{"formula": "B-phase vanadium dioxide", "case": "at 3 GPa", "xc": "GGA-PBE", "net magnetic moment μ [μ_B/atom]": 0.33}
{"formula": "Pb2GaTaN4", "sg": "P4mm", "xc": "vdW-DF-C09", "calculated energy band gap [eV]": 0.50}
{"formula": "In3P2Sb", "sg": "P3m1", "xc": "r2SCAN meta-GGA", "remark": "doubtful: it includes the strain energy of another functional's geometry", "formation energy per atom [eV per atom]": -0.27}
{"formula": "InB7N8", "sg": "Cm", "xc": "r2SCAN+D3(BJ)", "formation energy per atom [eV per atom]": -0.98}
{"formula": "VSSe", "sg": "P-6m2", "xc": "PBE+D3(BJ)", "volume per atom [A^3/atom]": 17.7}
{"formula": "1T-SnSe2", "sg": "P-3m1", "case": "+5.4% shear strain between [1-100] and [0001]", "xc": "HSE06@PBE", "calculated energy band gap [eV]": 1.19, "experiment": "unstrained SnSe2 (P-3m1): band gap = 1.0 eV"}
{"formula": "K2O6BrCl", "sg": "R3m", "case": "+3.6% uniaxial strain along [1-100]", "xc": "HSEsol", "calculated minimum vertical band gap [eV]": 5.843}
{"formula": "Ir3NiSi4", "sg": "R3", "xc": "MACE-MPA-0 (machine-learned potential)", "remark": "without LO-TO splitting", "highest phonon wavenumber at q = 0 (without LO–TO splitting) [cm-1]": 348}
{"formula": "YNiBi", "sg": "F-43m", "case": "on the lattice of YPtBi", "xc": "GGA-PBEsol", "largest single-site spin moment (m_max) [Bohr magnetons]": 0.000}
{"formula": "Cs2AgSbF6", "sg": "Fm-3m", "xc": "GGA-PBEsol", "minimum optical phonon frequency ω_min at the Γ point (imaginary modes negative) [cm-1]": 19.65, "ε∞ (isotropic average)": 3.209, "orientationally averaged refractive index in the long-wavelength limit": 1.791, "optical birefringence (extraordinary minus ordinary)": 0.000}
{"formula": "ordered Sc0.5Ga0.5N", "sg": "C2", "xc": "GGA-PBE", "formation energy per atom [eV per atom]": -0.90}
{"formula": "Mg2ZrSiO6", "sg": "R3", "xc": "SevenNet-0 (machine-learned potential)", "stiffness matrix element C44 [GPa]": 69.77, "Voigt-Reuss-Hill Poisson ratio ν_VRH": 0.266, "longitudinal sound velocity vl (polycrystalline) [km s⁻¹]": 7.666, "transverse sound velocity vt of the polycrystalline aggregate [km s⁻¹]": 4.332, "Debye temperature derived from elastic moduli [K]": 658.2}
{"formula": "GaB2N2P", "sg": "P3m1", "case": "at 16 GPa", "xc": "GLLB-SC", "electron effective mass m* [m0]": 0.44}
{"formula": "β-indium sulfide", "case": "-1% biaxial strain in the (001) plane", "xc": "DFT-LDA", "volume per atom [A^3/atom]": 22.9, "experiment": "unstrained In2S3 (I41/amd): volume = 23.49 Å³/atom (293 K, diffraction)"}
{"formula": "SrPbNb2O6", "sg": "P4/mmm", "case": "+2% biaxial strain in the (001) plane", "xc": "GGA-PBE", "lattice parameter a [Å]": 4.150, "c lattice constant [Å]": 8.066, "ρ [g/cm³]": 6.893, "nearest-neighbor distance averaged over all atoms [Å]": 2.213, "shortest Pb–neighbor distance in the first coordination shell [Å]": 2.925, "longest Pb bond length in the first coordination shell [Å]": 2.934}
{"formula": "ordered ScIn0.5Al0.5O3", "sg": "R3", "case": "R3 order with 46% unlike pairs", "xc": "SevenNet-l3i5 (machine-learned potential)", "volume per atom [A^3/atom]": 11.3}
{"formula": "PbGe2SnTe5", "sg": "P3m1", "case": "at 2 GPa", "xc": "rev-vdW-DF2", "relative volume change [%]": -4.803}
{"formula": "Y2Bi2Se3Te3", "sg": "Cm", "xc": "PBE+D3(BJ)", "harmonic mean of the directional hole effective masses [m0]": 0.377}
{"formula": "cubic LaTiO3", "sg": "Pm-3m", "case": "at 4 GPa", "xc": "GGA-PBEsol", "lattice parameter a [Å]": 3.883, "ρ [g/cm³]": 6.658, "nearest-neighbor distance averaged over all atoms [Å]": 2.102, "average nearest-neighbor distance at the 12-coordinate La site [Å]": 2.746, "experiment": "LaTiO3 (Pm-3m) at ambient pressure: a = 3.92 Å (diffraction)"}
{"formula": "D023-ZrGa3", "sg": "I4/mmm", "xc": "GGA-PBEsol", "DOS near EF (about ±0.2 eV) [states/eV per atom]": 0.234}
{"formula": "copper (Cu)", "case": "+1.6% biaxial strain in the (001) plane", "xc": "MEAM (force field)", "E_strain [meV atom⁻¹]": 2.158, "average in-plane normal stress (+ tensile, − compressive) [GPa]": 1.775}
{"formula": "ordered Sn0.25Si0.75", "sg": "P3m1", "case": "on the lattice of GeSi3", "xc": "r2SCAN meta-GGA", "stiffness matrix element C33 [GPa]": 254.7, "stiffness matrix element C44 [GPa]": 37.61, "Voigt-Reuss-Hill Poisson ratio ν_VRH": 0.331, "longitudinal sound velocity vl (polycrystalline) [km s⁻¹]": 6.839, "transverse sound velocity vt of the polycrystalline aggregate [km s⁻¹]": 3.440, "Debye temperature derived from elastic moduli [K]": 418.4}
{"formula": "ordered ZnS0.6Se0.2Te0.2", "sg": "C222", "xc": "revPBE+D3(BJ)", "electron effective mass m* [m0]": 0.15}
{"formula": "CrMo3O12", "sg": "Pm", "case": "+0.5% uniaxial strain along [010]", "xc": "rVV10", "harmonic mean of the directional hole effective masses [m0]": 1.875, "E_strain [meV atom⁻¹]": 0.189, "uniaxial stress σ (positive in tension) [GPa]": 0.928}